First-principles data

DFT (PBEsol) run on FeTi2S4 [C2/m] finished: density of states within about 0.2 eV of the Fermi level = 0.515 states/eV per atom
SevenNet-0 (machine-learned potential) run on β-silicon nitride, (0001)-oriented surface, 7.3 Å thick layer finished: surface energy = 2.65 J/m2; vs measured: Si3N4 (phase not stated): mean surface energy 1.8 J/m² (clean powder surface)
DFT (r2SCAN) run on CuPt-ordered In2AsSb, tin atom occupying an antimony lattice site (Sn(Sb)), substituted fraction x = 1/7 finished: density of states within about 0.4 eV of the Fermi level = 0.167 states/eV per atom
HSEsol run on wurtzite InAs [P63mc], (11-20) surface, 8.6 Å film finished: theoretical smallest direct gap = 1.656 eV; vs measured: InAs (wurtzite, P63mc): band gap 0.44 eV (nanostructure, 300 K, polarized photocurrent spectroscopy)